DFT results

We ran r2SCAN+U on triclinic Ba₄Mn₄O₂₈P₇V in P1 (remark: the magnetic order is undecided) and found that its site magnetic moment (max.) is 4.20 Bohr magnetons, its μ0M is 0.00 T and its energy by which FM order is favored over the best competing order is -2 meV per magnetic atom.
When Ge6MgMn6 (P6/mmm) is measured, the saturation moment per atom is 0.9385 μB (polycrystal, in a saturating field, 5 K, magnetisation at 9 T). When orthorhombic Ge₆MgMn₆ in Cmmm is calculated with r2SCAN (remark: the magnetic order is undecided), the magnetic moment is 0.00 μB per atom.
When monoclinic OsP₄Si₂(001) surface in Cc is calculated with r2SCAN (remark: may be polar), the surface energy γ is 1.39 J m-2.
We ran r2SCAN on monoclinic Mo₅N₉Ta(113) surface in Cm and found that its surface energy γ is 2.02 J m-2.
We ran derived from a search for surface states (r2SCAN+rVV10) on hexagonal Be₃Se₂Te in P6₁ (remark: may differ on a face or cut of like energy) and found that its surface-to-bulk band gap ratio (semilocal DFT) is 92 %.
We ran r2SCAN on a neutral vacant calcium site in tetragonal Ca₅SbSi₂ in I4/mcm (calcium chemical potential at its upper limit) and found that its defect formation enthalpy ΔHf is 1.43 eV.
We ran r2SCAN on rhombohedral Be₂MgO₈P₂ in R3 and found that its E_form is -2.72 eV atom⁻¹.
We ran r2SCAN+rVV10 on BaLaPdAu in Pmmn and found that its average volume per atom is 28.8 A^3/atom.
When rhombohedral Ga₂P₂Sr in R-3m is calculated with r2SCAN+rVV10, the D_calc is 4.34 g cm⁻³, the energy above the convex hull of competing phases is 13 meV atom⁻¹ and the cohesive energy is 3.81 eV atom⁻¹.
When tetragonal GaN₄Zr₄ in P4mm is calculated with r2SCAN, with the LDA for the positron, the positron bulk lifetime τb is 199 ps.
We ran r2SCAN+rVV10 on the (0001) surface of CsNb3Sn5 in P6/mmm and found that its work function is 3.16 eV.
We ran r2SCAN+rVV10 on Pr3Tb3Al2Br6 in Fmmm and found that its bulk modulus is 52 GPa.
We ran HSE06 on orthorhombic Al₄As₃GaP₂ in Cmc2₁ and found that its theoretical lowest direct bandgap is 2.53 eV, its D_calc is 3.52 g cm⁻³ and its energy above the convex hull of competing phases is 16 meV atom⁻¹.
When triclinic AgGa₇Gd₈O₂₄(1-10) surface in P-1 is calculated with r2SCAN, the surface energy γ is 1.28 J m-2.
We ran G0W0 with spin-orbit coupling on monoclinic AgCsSiTe₃ in C2/m and found that its theoretical energy band gap is 2.04 eV.
When trigonal N₈Zr₇ in P-3m1 is calculated with r2SCAN, the E_form is -1.82 eV atom⁻¹.
When monoclinic GeNiPtSi(001) surface in P2₁/m (spin-unpolarized) is calculated with r2SCAN, the surface energy γ is 1.26 J m-2.
We ran r2SCAN on tetragonal In₈Pd₅₁V₅ in I4mm and found that its E_form is -0.32 eV atom⁻¹.
We ran r2SCAN on Fe2CoNiAs8 in P-1 and found that its bulk modulus is 129 GPa.
When monoclinic C₃N₃Y₂Zr₄ in P2₁/m is calculated with r2SCAN, the bulk modulus is 209 GPa.
When Ta14InGa3SnC10 in P3m1 is calculated with r2SCAN, the magnetic moment is 0.00 μB per atom.
We ran an optimally tuned hybrid (PBE-based, with a spin-orbit correction) on ScWN3 in R3c and found that its theoretical band gap indirectness (E_dir − Eg) from the optimally tuned hybrid is 0.03 eV.
When the (210) surface of MnCoGe in Pnma is calculated with r2SCAN, the work function is 4.60 eV.
When trigonal Bi₂InRh₂ in P-3m1 is calculated with PBEsol, the bulk modulus is 84 GPa.
When BaMg30B42 in P-62m is calculated with r2SCAN, the E_form is -0.15 eV atom⁻¹.
When monoclinic BCs₃S₃ in P2₁/c is calculated with HSE06, the theoretical energy band gap is 3.59 eV.
Measurements on Li2O (Fm-3m) find an electronic permittivity of 2.68 (infrared reflectivity). We ran r2SCAN on cubic Li₂O in Fm-3m and found that its clamped-ion permittivity ε∞ computed with the r2SCAN functional is 2.74.
When monoclinic F₂O₂Sn₃ in C2/c is calculated with r2SCAN+rVV10, the E_form is -1.85 eV atom⁻¹.
When tetragonal NPbSc₂Y in P4/mmm is calculated with r2SCAN, the energy above the convex hull of competing phases is 119 meV atom⁻¹ and the electronic DOS g(EF) is 0.69 per eV per atom.
We ran r2SCAN on Mo4Ni6AlSi in R-3m and found that its average volume per atom is 12.2 A^3/atom.
When tetragonal B₂Cd₂IrRh₄Si in P4/mbm is calculated with r2SCAN, the average volume per atom is 13.0 A^3/atom.
When HfAuIn in F-43m is calculated with r2SCAN, the average volume per atom is 22.1 A^3/atom.